Computed values

| compound | symmetry | measured | theory | result |
|---|---|---|---|---|
| NiHfB4 | Cmmm | - | r2SCAN meta-GGA | compression modulus 254 GPa |
| Au2HgS2 | Cmce | - | r2SCAN+rVV10 | volumetric mass density 9.17 g/cm^3; energy relative to the most stable decomposition products -11 meV/atom; cohesive energy 3.05 eV atom⁻¹ |
| NaAgF4 | I4/mcm | - | r2SCAN+rVV10 | compression modulus 48 GPa |
| Fe5Cs2O9 | P-3m1 | - | r2SCAN+rVV10 | volumetric mass density 5.22 g/cm^3; cohesive energy 4.95 eV atom⁻¹; D(EF) 0.20 per eV per atom |
| AuCaSb | P6_3mc | - | GGA-PBEsol | E_f -0.84 eV atom⁻¹ |
| U2MoB6 | Pbam | - | PBEsol, Reuss's bound at 300 K | PBEsol Reuss bulk modulus KR at 300 K 248 GPa |
| TaCoTe2 | P2_1/c | volume = 22.21 Å³/atom (298 K, diffraction) | GGA-PBE | volume per atom 24.5 Å³/atom |
| HgKP | P6_3/mmc | - | r2SCAN meta-GGA | volumetric mass density 5.41 g/cm^3; energy relative to the most stable decomposition products 38 meV/atom; cohesive energy 1.96 eV atom⁻¹; D(EF) 0.02 per eV per atom |
| TiGdSi | P4/nmm | - | r2SCAN meta-GGA | net spin moment 2.92 μB per atom |
| PtNi2Mg4O8 | I4/mmm | - | r2SCAN meta-GGA | volume per atom 10.0 Å³/atom |
| magnesium hafnate | R3c | - | r2SCAN meta-GGA | E_f -3.44 eV atom⁻¹ |
| ScCo5 | P6/mmm | - | GGA-PBE | volumetric mass density 7.22 g/cm^3; energy relative to the most stable decomposition products 69 meV/atom; cohesive energy 4.98 eV atom⁻¹; D(EF) 1.54 per eV per atom |
| HgNaSb | P6_3/mmc | - | GGA-PBE | net spin moment 0.00 μB per atom |
| PtPoO4 | P2_12_12 | - | r2SCAN+rVV10 | volume per atom 12.8 Å³/atom |
| CuNa2P | Cmcm | - | r2SCAN meta-GGA | calculated minimum direct band gap 1.01 eV |
| VMnB2 | Pmc21 | - | r2SCAN meta-GGA | net spin moment 0.52 μB per atom |